Simulation summary

Compound & Symmetry & Case & Method & Remark & Result & lab value \\
\hline
orthorhombic titanium dioxide (010) surface & Pnma & 5.6 Å slab & PBEsol & - & surface energy γ 0.3 J/m2 & TiO2 (rutile, P42/mnm): mean surface energy = 2.2 J/m² (surface enthalpy) \\
orthorhombic cobalt monoboride (010) surface & Cmcm & 14.3 Å slab & PBE & - & E$_{vac}$ − E$_{F}$ 5.1 eV & - \\
chalcopyrite CdSnP2 & I-42d & (110) surface, 4.2 Å film & r2SCAN & - & E$_{vac}$ − E$_{VBM}$ 5.8 eV & - \\
YRu2Si2 & I4/mmm & - & PBEsol & - & density of states within about 0.4 eV of the Fermi energy 0.518 states/eV per atom & - \\
monoclinic CaMg$_{2}$Cl$_{6}$ & C2/m & - & PET-OMat-S+D3(BJ) (machine-learned potential) & - & ΔE$_{f}$ -2.3 eV per atom & - \\
CdHgSe2 & P3m1 & neutral Cd-on-Hg antisite, 36-atom cell, from the pure elements & PBE+D4 & doubtful: it includes the strain energy of another functional's geometry & formation enthalpy -0.8 eV & - \\
rhombohedral SnCdSb$_{2}$ & R3m & neutral cadmium on the antimony site (next to 3 Cd and 1 Sn), simulation box of 28 atoms & PBE & - & density of states within about 0.4 eV of the Fermi energy 0.219 states/eV per atom & - \\
orthorhombic Zn$_{4}$MgS$_{3}$O$_{2}$ & Imm2 & - & MACE-MPA-0 (machine-learned potential) & - & G$_{H}$ 32.81 GPa; Young's modulus (Voigt–Reuss–Hill average) 86.34 GPa; highest zone-center phonon frequency of the computed cell 493.4 cm⁻¹; energy of mixing ΔE$_{mix}$ (reference states: MgZn$_{4}$O$_{5}$ and MgZn$_{4}$S$_{5}$, both in space group Imm2) 47.58 meV/atom; ν$_{VRH}$ 0.316; speed of sound (longitudinal, polycrystalline) 5.466 km/s & - \\
MnRh2Pd2In & Pm & Au substituting for Pd (next to 2 In, 3 Mn, 1 Pd and 6 Rh), 25% Au & PBEsol & - & lattice constant a 5.518 Å; b-axis length 3.933 Å; c lattice constant 8.254 Å; average distance from the dopant site to its 12 nearest neighbors 2.769 Å; per-atom volume change ΔV/V$_{0}$ 1.461 % & - \\
NaS & P31m & neutral Na vacancy (site 2 of 2), 36-atom cell, S-rich & MACE-MPA-0 (machine-learned potential) & - & formation enthalpy 0.3 eV & - \\
fluorite-type platinum dialuminide (111) surface & Fm$\bar{3}$m & 10.2 Å slab & PBEsol & - & surface energy γ 1.3 J/m2 & - \\
In2SeS & P-3m1 & - & HSE06@PBE & doubtful: the k-mesh, or the interpolation on it, may be too coarse & calculated lowest direct band-gap energy E$_{dir}$ 1.223 eV & - \\
BiSb3Te6 & - & sheet & PBEsol & - & lattice constant a 4.260 Å; b-axis length 7.385 Å; thickness t measured between outermost atomic centres 7.414 Å & - \\
CoAl2O4 & Fd-3m & Au substituting for Co, 1 in 4 & LDA+U & - & calculated largest energy gap near the Fermi level 1.930 eV; calculated gap between the highest occupied and lowest unoccupied levels 0.000 eV & CoAl2O4 (Fd-3m): band gap = 3.9 eV (powder, nanostructure, diffuse reflectance) \\
monoclinic Sn$_{3}$Cd$_{2}$O$_{8}$ & C2/m & - & PBE & - & ΔE$_{f}$ -1.5 eV per atom & - \\
NbVO5 & Cm & (010) surface, 7.4 Å film & PBEsol & - & EA 5.0 eV & - \\